Simulation summary

According to r2SCAN, Nd3Ni7B2 (P63/mmc) has a bulk modulus K of 135 GPa.
According to r2SCAN+rVV10, NaSn6Ge24MoTe32 (P1) (remark: the magnetic order is undecided) has a max. atomic moment of 2.19 μ_B, a μ0M of 0.02 T and an energy gain of the FM state over the most stable alternative spin configuration of 0.0 meV per magnetic atom.
According to HSE06, CsCuZrSe2S (Cmcm) has a theoretical direct gap Eg^dir of 1.22 eV and a theoretical Eg^SOC of 1.19 eV.
According to HSE06, Lu2Te3 (R-3m) has a theoretical direct gap Eg^dir of 2.53 eV and a theoretical Eg^SOC of 1.35 eV.
According to r2SCAN, the (112) facet of MgCuZn (Imma) has a surface energy σ of 1.40 J m⁻².
According to the study of a defect (r2SCAN+rVV10, against HSE06's band edges), a H interstitial defect (H_i) in SiSe (Cmc21) has an energy of formation of the defect with the Fermi energy at the gap centre, in the growth limit that favours it of 1.58 eV.
At the HSE06 level, Sn3O2Br2 (C2/m) shows a theoretical band-gap energy of 2.17 eV.
At the r2SCAN level, Mn6Zn2BN (Fm-3m) shows a ΔHf of -0.25 eV/atom.
According to r2SCAN, Th3Rh3Sb4 (I-43d) has a bulk modulus K of 111 GPa.
At the r2SCAN level, Lu6Zr26C31 (Pm-3m) shows a bulk modulus K of 206 GPa.
At the r2SCAN level, Sr3NiNb2O9 (P-3c1) shows a mass density of 5.69 g/cm³, a ΔE vs. competing phases of -36 meV per atom and an atomization energy per atom of 6.20 eV/atom.
At the r2SCAN+rVV10 level, InNb8P4Se8 (P-6m2) shows a ΔHf of -1.00 eV/atom.
According to r2SCAN, the (0001) facet of KHf2N3 (P63/mmc) has a surface energy σ of 0.84 J m⁻².
According to r2SCAN, PrSmPt (Pnma) (remark: 4f levels left out) has a theoretical band-gap energy of 0.00 eV.
At the r2SCAN level, Ho3TaO7 (P1) shows a shear modulus of 83 GPa and a modulus of elasticity of 214 GPa.
At the r2SCAN level, LiCuMgSe2 (P3m1) shows a mass density of 4.67 g/cm³, a ΔE vs. competing phases of 53 meV per atom and an atomization energy per atom of 3.46 eV/atom.
According to HSE06+D3, Rb2LiAgTeS (P2/m) has a cell volume per atom of 26.5 A^3/atom.
Experiment gives LaNbO4 (monoclinic fergusonite, C2/c) a band gap of 4.35 eV (powder, UV-vis diffuse reflectance). At the r2SCAN+rVV10 level, tetragonal LaNbO4 shows a theoretical direct gap Eg^dir of 4.75 eV.
At the HSE06, as a correction to r2SCAN+rVV10 level, the (100) surface of K2NaGaAs2 (Ibam) shows a HSE06 ionization potential of 2.96 eV and an electron affinity χ calculated with HSE06 of 0.99 eV.
According to r2SCAN+rVV10, PdRuTe4 (P21/c) has a net spin moment of 0.00 μB per atom.
According to r2SCAN, Ta4W18SbP (P4mm) has a bulk modulus K of 245 GPa.
At the r2SCAN level, CsTlSr2TiNb2O10 (Cc) shows a net spin moment of 0.00 μB per atom.
According to r2SCAN, Mg3Be8Al6Si2N16 (P-3m1) has a mass density of 3.12 g/cm³, a ΔE vs. competing phases of 83 meV per atom and an atomization energy per atom of 5.40 eV/atom.
According to HSE06, Ba2HoTaO6 (Fm-3m) has a cell volume per atom of 15.0 A^3/atom.